Calculated properties

Hf2GeN2O3 (space group No. 36); PBE (remark: doubtful: it includes the strain energy of another functional's geometry); heat of formation -2.05 eV atom⁻¹
B2 LuAu (space group Pm-3m), (110) surface, 15.0 Å film; AM05; work function 3.10 eV
ordered AlSb0.5P0.5 (space group No. 8); PBE; static k value 12.4
Hg2SeTe (space group R3m), (11-20) surface, 11.2 Å film; r2SCAN+rVV10; E_vac − E_CBM 4.69 eV
YGaAl2O6 (space group R3); r2SCAN; electron effective mass 0.41 m₀
ZrTaC2 (space group No. 166); PBE; electronic density of states near the Fermi level (within about 0.4 eV) 0.275 states/eV per atom
PdSi (space group No. 198), Sn atom occupying a Si lattice site (Sn_Si), substitution level 1/16; revTPSS (remark: doubtful: it includes the strain energy of another functional's geometry); ΔE_sub 0.35 eV
Th3Rh3AlGa2 (space group Amm2); PBEsol; heat of formation -0.90 eV atom⁻¹
ordered Ga0.8Al0.2As (space group No. 8); SevenNet-0+D3(BJ) (machine-learned potential); heat of formation -0.34 eV atom⁻¹
(11-20)-oriented ordered Sn0.25Si0.75 surface (space group No. 156), 4.1 Å slab, dangling bonds saturated with H; PBE (remark: doubtful: the reference from which the result counts may be unsound); surface energy referenced to the bulk and molecular H2 0.129 J m-2
(100)-oriented InSb surface (space group No. 44), 11.2 Å slab; PBEsol; work function 4.20 eV; vs measured: InSb (zinc blende, F-43m): work function = 4.77 eV
TiPtSi2, (010)-oriented film, ~9 Å thick, indexed on the ordered crystal's axes; r2SCAN; work function 4.84 eV
zinc-blende AlAs (space group No. 216); PBE+D3; theoretical max. energy gap near EF 1.530 eV; theoretical HOMO-LUMO gap 1.530 eV; vs measured: band gap = 2.15 eV (zincblende, 300 K, indirect)
(100)-oriented Ga2AlNAs2 surface (space group No. 119), 7.6 Å slab; r2SCAN; valence band maximum below the vacuum level 4.90 eV
Ta6CN2 (space group No. 149), neutral interstitial O (O_i), supercell size: 27 atoms; PBE; electronic density of states near the Fermi level (within about 0.4 eV) 0.368 states/eV per atom
Ta2Si (space group No. 140), neutral missing Ta atom (v_Ta), supercell of 24 atoms, under tantalum-rich conditions; r2SCAN; formation energy E_f 3.18 eV
rutile VO2 (space group P42/mnm), F substituting for O, 25% F; PBEsol; lattice parameter along the a axis 4.617 Å; lattice parameter c 2.858 Å; mean dopant-site bond length (CN = 3) 2.091 Å; relative change in mean atomic volume 5.468 %
MgZnSe2 (space group P63mc); AM05; mean atomic volume 25.2 Å³ per atom
(11-20)-oriented YCuTe2 surface (space group No. 156), 6.4 Å slab; PBEsol; valence band maximum below the vacuum level 4.65 eV
Co (space group No. 225); rev-vdW-DF2; net magnetic moment μ 1.59 μB/atom; vs measured: net moment = 1.75 μB/atom (extrapolated to 0 K, by extrapolation from cubic alloys)
ordered ZrSi0.5Ge0.5O4 (space group No. 5), neutral Ge-on-Zr antisite defect (Ge_Zr) (site 2 of 2), supercell size: 24 atoms; PBE; theoretical max. energy gap near EF 2.155 eV; theoretical HOMO-LUMO gap 2.155 eV
TiCuAl3 (space group P3m1), Rh substituting for Cu, 1 in 6; PET-MAD-S 1.6 (machine-learned potential); ΔE_sub -1.39 eV
(100)-oriented TiGeO4 surface (space group No. 65), 6.4 Å slab; RPBE; valence band maximum below the vacuum level 7.58 eV
Sc2VN3 (space group P-3m1), (10-10) surface, 5.3 Å film; PBE; specific surface energy 2.23 J m-2
Ta3TiC4 (space group No. 221), B atom occupying a C lattice site (B_C) (next to 6 Ta), substitution level 1/16; PBEsol; electronic density of states near the Fermi level (within about 0.4 eV) 0.300 states/eV per atom
ordered Ga0.5Al0.5N (space group No. 6); PBEsol+D3; theoretical max. energy gap near EF 2.533 eV; theoretical HOMO-LUMO gap 2.533 eV
TaWO4 (space group No. 187), Sb atom occupying a Ta lattice site (Sb_Ta), substitution level 1/4; rVV10; electronic density of states near the Fermi level (within about 0.4 eV) 0.215 states/eV per atom
low cristobalite (SiO2), (001) face, 8.8 Å slab; r2SCAN; E_vac − E_CBM 4.19 eV; vs measured: SiO2 (amorphous): electron affinity = 0.9 eV (300 K, approximate)
ordered PdCd1.5Hg0.5Al (space group No. 6); MACE-MPA-0 (machine-learned potential); transverse elastic wave velocity in the polycrystal 1.478 km/s; Debye temperature from elastic constants 183.6 K
BiSbS3, atomically thin sheet; PBE; valence band maximum below the vacuum level 6.00 eV
ZrSiC2 (space group No. 156), neutral Zr-on-Si antisite defect (Zr_Si) (site 1 of 3), supercell size: 36 atoms; r2SCAN+rVV10; theoretical max. energy gap near EF 0.832 eV; theoretical HOMO-LUMO gap 0.832 eV
TaSiC2 (space group P63mc), Al substituting for Si, 1 in 8; rSCAN; electronic density of states near the Fermi level (within about 0.4 eV) 0.295 states/eV per atom